First-principles data

orthorhombic BaCl2 (space group Pnma)
functional: AM05
calculated VBM–CBM gap: 5.35 eV

CSnO4 (space group C2)
functional: SevenNet-0 (machine-learned potential)
lowest zone-centre optic mode frequency (negative when imaginary): 55.75 1/cm

WO3 (space group P-421m)
functional: PET-MAD-S 1.6 (machine-learned potential)
lowest zone-centre optic mode frequency (negative when imaginary): -52.11 1/cm

BaCa3O4 (space group C2/m), -2.25% biaxial strain in the (010) plane
functional: PBE+D3(BJ)
volume per atom: 15.4 Å^3/atom

Cd2Hg2SeSTe2 (space group Pmm2), -0.75% biaxial strain in the (010) plane
functional: PBE+D4
E_strain: 0.767 meV atom⁻¹
mean in-plane normal stress in the tension-positive convention: -0.506 GPa

MoSSe (space group Cm), -2.4% biaxial strain in the (100) plane
functional: GFN1-xTB (tight binding)
calculated smallest direct gap: 1.363 eV

RhCo (space group P-6m2)
functional: DFT (PBE)
polycrystalline shear wave velocity: 3.260 km s⁻¹
Debye temperature derived from elastic moduli: 462.0 K

4H-carborundum, +3% biaxial strain in the (0001) plane, other dimensions held
functional: PET-OMAD-S+D3(BJ) (machine-learned potential)
E_strain: 32.32 meV atom⁻¹
mean in-plane normal stress in the tension-positive convention: 15.93 GPa

γ-TiCu, at 3 GPa
functional: DFT (PBE)
volume per atom: 14.1 Å^3/atom
observed: TiCu (P4/nmm) at ambient pressure: volume 14.22 Å³/atom (diffraction)

Mg2GeSiO6 (space group Cc)
functional: TPSS
electron effective mass: 0.44 m_e

B2 ScAg
functional: CHGNet 0.3.0 (machine-learned potential)
longitudinal sound speed in the polycrystalline material: 3.375 km s⁻¹
polycrystalline shear wave velocity: 0.941 km s⁻¹
Debye temperature derived from elastic moduli: 116.9 K

IrPtAl2 (space group P4/mmm), +2% biaxial strain in the (001) plane
functional: DFT (PBE)
unit-cell edge length a: 2.956 angstrom
unit-cell parameter c: 6.604 angstrom
ρ_calc: 12.70 g/cc
mean NN distance: 2.646 angstrom
shortest Al–neighbor distance in the first coordination shell: 2.628 angstrom
longest Al–neighbour distance in the first coordination sphere: 2.956 angstrom

molybdenum(IV) selenide (MoSe2), atomically thin sheet, +1% uniaxial strain in its plane, at right angles to a shortest lattice vector
functional: HSE06 hybrid DFT
EA: 3.71 eV

NbTa3O8 (space group P4/mmm)
functional: DFT (PBE)
calculated VBM–CBM gap: 0.00 eV

Y2CdSe4 (space group P3m1)
functional: DFT (PBE)
volume per atom: 34.1 Å^3/atom

NbZrCN (space group P4/mmm), -1.5% uniaxial strain along [100]
functional: DFT (PBEsol)
unit-cell parameter c: 4.542 angstrom
ρ_calc: 7.722 g/cc
mean NN distance: 2.231 angstrom
shortest Nb–neighbor distance in the first coordination shell: 2.231 angstrom
longest Nb–neighbour distance in the first coordination sphere: 2.271 angstrom
average lateral strain: 0.399 %

4H-SnS2 (space group P63mc), -0.8% biaxial strain in the (0001) plane
functional: PBE+D3(BJ)
E_strain: 1.368 meV atom⁻¹
mean in-plane normal stress in the tension-positive convention: -1.225 GPa

Ba2RuTaO6 (space group P4/mmm), +3.6% biaxial strain in the (001) plane, other dimensions held
functional: SevenNet-0 (machine-learned potential)
E_strain: 37.19 meV atom⁻¹
mean in-plane normal stress in the tension-positive convention: 11.04 GPa

LiFe6Ga4 (space group R-3m), -3% biaxial strain in the (0001) plane
functional: PW91
calculated VBM–CBM gap: 0.00 eV

Pb3HfZr2O9 (space group Cmmm)
functional: DFT (PBE)
remark: doubtful
hole effective mass (harmonic mean over directions): 2.352 m_e

In4SeS3 (space group P1), -1.5% biaxial strain in the (001) plane
functional: PBE+D3(BJ)
volume per atom: 23.4 Å^3/atom

CuGaC2O6 (space group R-3)
functional: MACE-MPA-0 (machine-learned potential)
remark: without LO-TO splitting
maximum zone-center phonon frequency (no LO-TO splitting): 1330 1/cm

PdNiSn2 (space group Pmn21)
functional: MACE-MPA-0 (machine-learned potential)
formation energy: -0.33 eV atom⁻¹

HfPtSe4 (space group P2/m)
functional: rVV10
modulus of rigidity (Hill average): 19.22 GPa
VRH Young's modulus: 49.33 GPa
Poisson's ratio (Hill): 0.283